crystal	symmetry	system	theory	remark	result	observed
ordered AlTe0.5Se0.25S0.25	P3m1	biaxially strained by +1.5% in the (0001) plane	PBE+D3(BJ)	-	out-of-plane strain normal to (0001) -0.896 %	-
BNO4	I-4	-	SevenNet-l3i5+D3(BJ) (machine-learned potential)	-	C44 142.4 GPa	-
Ca2SbTaO6	I4/m	at p = 4 GPa	r2SCAN+D3(BJ)	-	electron effective mass m* 0.58 mₑ	-
PbGe	F-43m	-	PET-MAD-S 1.6 (machine-learned potential)	-	ΔE_f 0.2 eV per atom	-
Si7C3	R3m	biaxially strained by -0.75% in the (0001) plane	PET-OMAD-S (machine-learned potential)	-	volume per atom 13 Å^3/atom	-
RbO4I	F-43m	-	GGA-PBE	-	volume per atom 26 Å^3/atom	RbO4I (I41/a): volume = 19.04 Å³/atom (diffraction)
gamma-tungstic oxide	-	biaxially strained by -1% in the (001) plane	GGA-PBEsol	-	energy relative to the unstrained structure 0.636 meV atom⁻¹; mean biaxial stress (tension positive) -0.503 GPa	-
Mg5CuO6	C2/m	-	GGA-PBE	-	net spin moment 0.1 μB per atom	-
ordered Sc0.5Al0.5N	R-3m	biaxially strained by +3.6% in the (10-10) plane	GGA-PBE	-	directional harmonic mean hole mass ⟨1/m_h*⟩⁻¹ 0.476 mₑ; energy relative to the unstrained structure 35.41 meV atom⁻¹; mean biaxial stress (tension positive) 14.63 GPa	-
La2ScInO6	P21/c	biaxially strained by -1.2% in the (001) plane	MACE-MPA-0 (machine-learned potential)	-	energy relative to the unstrained structure 3.143 meV atom⁻¹; mean biaxial stress (tension positive) -3.020 GPa	-
GeSi5	Imm2	+2% strain applied along the [001] axis	Tersoff (force field)	-	energy relative to the unstrained structure 2.451 meV atom⁻¹; tension-positive uniaxial stress 1.944 GPa	-
ordered Bi2S0.5Se2.5	-	nanosheet	r²SCAN	-	electron affinity 5.0 eV	-
V3ReS6Se2	P3m1	cell parameters taken from Mo3ReS6Se2	PBE+D3(BJ)	-	D(E) averaged from about 0.4 eV below to about 0.4 eV above E_F 0.608 states/eV per atom; spin polarization near the Fermi level -8.12 %; largest on-site spin moment 0.751 Bohr magnetons	-
PtAgCuAl	Pmmm	-	WC	-	volume per atom 14 Å^3/atom	-
sodium nitrite (NaNO2)	Imm2	+1.6% strain applied along the [001] axis	GGA-PBEsol	-	first-shell O bond distance (max.) 1.267 angstrom; mean transverse normal strain -0.301 %	-
Na8Li6Fe2O9	P1	-	PBE+U	-	computed E_CBM − E_VBM over the mesh k-points only (may exceed the true E_g, taken as 0 if below 0.1 eV) 1.33 eV	-
ordered Ga0.75Al0.25Sb0.5As0.5	Pmm2	-	GGA-PBEsol	-	volume per atom 26 Å^3/atom	-
Pb2Cr2Te5	P-3m1	-	r2SCAN+rVV10	doubtful: it includes the strain energy of another functional's geometry	ΔE_f -0.4 eV per atom	-
ordered Ge0.5Si0.5CrSe3	R3	-	rVV10	without LO-TO splitting	highest optical phonon frequency at Γ 429 1/cm	-
bcc elemental iron	-	-	r²SCAN	-	B_0 176 GPa	bulk modulus = 173 GPa (bcc)
tetragonal BaTiO3	P4mm	+1% uniaxial strain along [100]	r²SCAN	-	c-axis lattice parameter 4.065 angstrom; ρ 5.965 g/cm^3; mean distance to the closest neighbouring atom 2.099 angstrom; shortest Ti–neighbor distance in the first coordination shell 1.847 angstrom; first-shell Ti bond distance (max.) 2.015 angstrom; mean transverse normal strain -0.363 %	unstrained BaTiO3 (perovskite, P4mm): density = 6.02 g/cm³; unstrained BaTiO3 (tetragonal perovskite, P4mm): a = 3.98, c = 4.01 Å (298 K)
chromous iodide (CrI2)	P21	biaxially strained by +4.5% in the (010) plane	PBE+D3(BJ)	doubtful	directional harmonic mean hole mass ⟨1/m_h*⟩⁻¹ 1.976 mₑ	-
Sr2BiNbO6	I4/m	at 5 GPa	GGA-PBEsol	-	directional harmonic mean hole mass ⟨1/m_h*⟩⁻¹ 0.416 mₑ	-
Sm3FeSi2	Pnma	-	GGA-PBE	-	volume per atom 23 Å^3/atom	-
alpha-tin(II) oxide	-	-2.25% biaxial strain parallel to (001), zero out-of-plane strain	LDA	-	lowest optical-branch frequency at the BZ center (negative for an imaginary mode) 119.8 1/cm	-
MgScAlO4	R3m	-	GGA-PBEsol	-	computed E_g 4.2 eV	-
K2WCl6	Fm-3m	at 1 GPa	GGA-PBEsol	-	lattice parameter a 9.509 angstrom; ρ 3.667 g/cm^3; mean distance to the closest neighbouring atom 2.574 angstrom	K2WCl6 (K2PtCl6 type, Fm-3m) at ambient pressure: a = 9.88 Å
KLaSn2O6	P4/mmm	+2% biaxial strain in the (110) plane, other dimensions held	PBEsol+SOC	doubtful	directional harmonic mean hole mass ⟨1/m_h*⟩⁻¹ 1.756 mₑ	-
Cs4BiNbCl12	P-3m1	-	GGA-PBE	-	ΔE_f -1.6 eV per atom	-
ordered SnSSe0.5Te0.5	P3m1	biaxially strained by +1% in the (0001) plane	PBE+D3(BJ)	-	D(E) averaged from about 0.2 eV below to about 0.2 eV above E_F 0.240 states/eV per atom; energy relative to the unstrained structure 1.529 meV atom⁻¹; mean biaxial stress (tension positive) 1.071 GPa	-
Ba3Ga3Si2VO14	P321	-	LAK	-	computed E_g^dir 2.472 eV	-
InGaP2	P3m1	-4.5% biaxial strain in the (0001) plane, other dimensions held	PBE0	-	computed E_g 2.3 eV	unstrained Ga0.5In0.5P (alloy, F-43m): band gap = 1.98 eV